At the PBE0 level, Bi6Cu3S10I [Pnma] shows a calculated smallest valence-to-conduction band separation at the same k-point of 2.06 eV.

At the HSE06+D3 level, Ba3Ta2Se9 [P21/c] shows a calculated smallest valence-to-conduction band separation at the same k-point of 1.71 eV. Experimentally, it has a band gap of 1.6 eV (monoclinic Ba3TM2Se9 type, powder, 298 K, UV-vis diffuse reflectance).

According to optB86b-vdW, Rb4Ge(P2S6)2 [C2/c] has a calculated smallest valence-to-conduction band separation at the same k-point of 1.94 eV.

At the r2SCANh level, Tl3TaS4 [I-43m] (on the r2SCAN+rVV10 structure) shows a calculated smallest valence-to-conduction band separation at the same k-point of 3.37 eV. Experimentally, it has a band gap of 2.7 eV (optical absorption edge).

According to r2SCAN0, Cs2Hg3S4 [Ibam] (on the r2SCAN+rVV10 structure) has a calculated smallest valence-to-conduction band separation at the same k-point of 3.83 eV. In the lab, Cs2Hg3S4 (Ibam) shows a band gap of 2.81 eV (direct).

According to DFT-LDA, marcasite-type ruthenium diphosphide [Pnnm] has a calculated smallest valence-to-conduction band separation at the same k-point of 0.98 eV.

According to OFR2, cadmium chromium sulfide thiospinel has a calculated smallest valence-to-conduction band separation at the same k-point of 1.03 eV.

According to HSE06, corrected for spin-orbit coupling, Cu2ZnSnSe4 [I-42m] has a calculated smallest valence-to-conduction band separation at the same k-point of 0.61 eV. As measured, Cu2ZnSnSe4 (tetragonal, I-4) has a band gap of 1.0 eV.

At the PBE0 level, defect chalcopyrite cadmium thiogallate (on the r2SCAN structure) shows a calculated smallest valence-to-conduction band separation at the same k-point of 3.97 eV. When it is measured, the smallest direct gap is 3.25 eV (thiogallate, 300 K, forbidden transition, optical).

At the r2SCAN0 level, rock-salt SrS [Fm-3m] (on the r2SCAN+rVV10 structure) shows a calculated smallest valence-to-conduction band separation at the same k-point of 4.93 eV. In experiments on it, the smallest direct gap is 4.83 eV (NaCl type, single crystal, 2 K, direct gap at X point).

According to HISS, Na2CdSnS4 [C2] (on the r2SCAN+rVV10 structure) has a calculated smallest valence-to-conduction band separation at the same k-point of 3.46 eV.

According to r2SCAN+rVV10, BaHgS2 [Pmc21] has a calculated smallest valence-to-conduction band separation at the same k-point of 1.49 eV.